| Formula | Symmetry | Case | experiment | Functional | Remark | Result |
|---|---|---|---|---|---|---|
| GeNiSi (110) surface | F-43m, cubic | 5.9 Å thick layer | - | PBE | - | E_surf 1.00 J m⁻² |
| germanium nitride (Ge3N4) | I-43d, cubic | neutral germanium vacancy (V(Ge)), supercell size: 28 atoms | - | PBE | - | average nearest-neighbor outward relaxation at the defect site 0.013 Å; maximum host-atom displacement 0.098 Å |
| titanium oxybromide (TiOBr) | Pmmn, orthorhombic | two-dimensional (2D) nanosheet, 1 layer thick | - | r²SCAN+rVV10 | doubtful | cleavage energy 0.23 J m⁻² |
| calcium selenate (CaSeO4) | I4_1/a, tetragonal | nitrogen replacing oxygen (N(O)), 1 out of 16 | - | SevenNet-0+D3(BJ) (machine-learned potential) | - | ΔE_sub 4.37 eV |
| L12 AlZr3 | - | - | - | PBEsol | - | DOS near EF (about ±0.2 eV) 0.727 states/eV per atom; mean Fermi velocity ⟨vF⟩ 3.210 10⁵ m/s |
| LiCrRu2 | Fm-3m | Ir substituting for Ru, 1 in 16 | - | r²SCAN | - | DOS near EF (about ±0.4 eV) 0.676 states/eV per atom |
| half-Heusler BiCoZr (110) surface | - | 4.4 Å thick layer | - | PBEsol | - | computed electronic band gap 0.16 eV |
| BrPZn2 | P3m1, trigonal | arsenic replacing phosphorus (As(P)), 1 out of 9 | - | r²SCAN0 | - | computed maximum gap around the Fermi energy 1.755 eV; computed E_LUMO − E_HOMO 1.755 eV |
| Si4SnGe3 | Pm | - | - | PBE | - | alloy formation enthalpy from the Pm parent compounds SiGe and SiSn 11.88 meV per atom |
| δ′-dititanium nitride (100) surface | - | 6.2 Å thick layer | - | PBEsol | - | work function φ 3.25 eV |
| La3LuTe12 | - | two-dimensional (2D) nanosheet | - | PBE | - | average nearest-neighbor distance 3.149 Å; out-of-plane distance between the outermost atoms 9.483 Å; cell length a 6.212 Å; La–neighbour distance averaged over the 9 closest atoms 3.342 Å; Lu–neighbour distance averaged over the 9 closest atoms 3.286 Å |
| ZrPt3Si4 | Pm | As substituting for Si (site 3 of 4), 1 in 16 | - | r²SCAN | - | cell length a 5.693 Å; length of lattice vector b 3.666 Å; lattice parameter c 6.285 Å; doped-site bond distance d_avg, averaged over the 8 nearest neighbours 2.769 Å; per-atom volume change ΔV/V0 0.987 % |
| PbF2 | Fm-3m | (111) surface, 6.9 Å film | - | rSCAN | - | electron affinity (EA) 2.09 eV |
| HgMg3S2Se2 (11-20) surface | P3m1, trigonal | 8.3 Å thick layer | - | LDA | - | ionization energy 6.11 eV |
| Sn2Ge2SeTe3 | Pm | Bi substituting for Sn (8-fold site), 1 in 8 | - | PBEsol | - | computed E_LUMO − E_HOMO 0.000 eV |
| rhombohedral Sb2Se3 | R-3m | sheet, 2 layers | Sb2Se3 (orthorhombic, Pbnm setting, Pnma): ionisation energy = 5.13 eV ((100) face, XPS valence band edge and secondary electron cut-off) | HSE06+D3(BJ) | doubtful: the step to a band edge, which was taken from another method's bands, may not hold here | ionization energy 5.36 eV |
| cubic lithium antimonide (110) surface | - | 18.5 Å thick layer | Li3Sb (hexagonal, P63/mmc): electron affinity = 2.9 eV (n-type photocathode) | HSEsol | - | electron affinity (EA) 2.85 eV |
| vanadium(III) oxychloride (VOCl) | Pmmn, orthorhombic | - | a = 3.295 Å (powder X-ray Rietveld refinement, on the paper's own axes), density = 3.44 g/cm³ (FeOCl type, 293 K, pycnometry) | rev-vdW-DF2 | - | cell length a 3.324 Å; length of lattice vector b 3.761 Å; lattice parameter c 7.768 Å; density 3.502 g/cm^3; average nearest-neighbor distance 2.083 Å; average spacing between adjacent layers 7.768 Å |
| 3R-NbS2 | R3m | sheet, 2 layers | - | PBE+D3(BJ) | - | DOS near EF (about ±0.2 eV) 0.850 states/eV per atom |
| BaH2 | Pnma | (010) surface, 10.3 Å film | - | PBE | - | ionization energy 3.61 eV |
| PtReS2Te2 (110) surface | Imm2, orthorhombic | 15.3 Å thick layer | - | PBEsol | - | average nearest-neighbor distance 2.430 Å; extent of the slab's atomic coordinates along the surface normal 12.66 Å; shortest interatomic distance 2.216 Å |
| cubic perovskite strontium titanate | - | - | band gap = 3.2 eV (cubic perovskite) | PBE+U | - | computed maximum gap around the Fermi energy 2.428 eV; computed E_LUMO − E_HOMO 2.428 eV |
| Cu6Zn (11-20) surface | R-3m, rhombohedral | 6.4 Å thick layer | - | WC | doubtful: it includes the strain energy of another functional's geometry | E_surf 2.16 J m⁻² |
| BaHf2O6Sr | Cmmm, orthorhombic | - | - | PBEsol+U | - | cell volume per atom 14.0 A^3/atom |
| 1T-titanium ditelluride | P-3m1, trigonal | two-dimensional (2D) nanosheet, 3L | - | vdW-DF-cx | - | DOS near EF (about ±0.2 eV) 0.483 states/eV per atom |
| CoCuSi2 (100) surface | Pmn2_1, orthorhombic | 6.8 Å thick layer | - | PBE | - | work function φ 4.72 eV |
| In6Te3SeS2 | - | sheet | - | PET-OMAD-S (machine-learned potential) | - | mixing energy relative to isostructural In3Se2S and In3Te2S sheets -2.056 meV per atom |
| GaGe2Si | P1, triclinic | neutral native germanium interstitial (Ge(i)), 32-atom host supercell, chemical potentials taken from the elemental phases | - | LDA | doubtful | formation energy E_f 0.85 eV |
| Cu | Fm-3m | neutral Cu interstitial, 27-atom cell, from the pure elements | - | PBEsol | doubtful | formation energy E_f 5.36 eV |
| fcc titanium (111) surface | - | 4.7 Å thick layer | bulk Ti (P63/mmc): band gap = 0 eV (a metal, no gap) | LDA | - | computed electronic band gap 0.00 eV |
| α-quartz silica (0001) surface | - | 12.9 Å thick layer | SiO2 (amorphous): electron affinity = 0.9 eV (300 K, approximate) | optB88-vdW | - | electron affinity (EA) 4.89 eV |
| ordered Cd0.5Zn0.5O (11-20) surface | R3m, rhombohedral | 6.7 Å thick layer | - | PBEsol | - | computed electronic band gap 0.88 eV |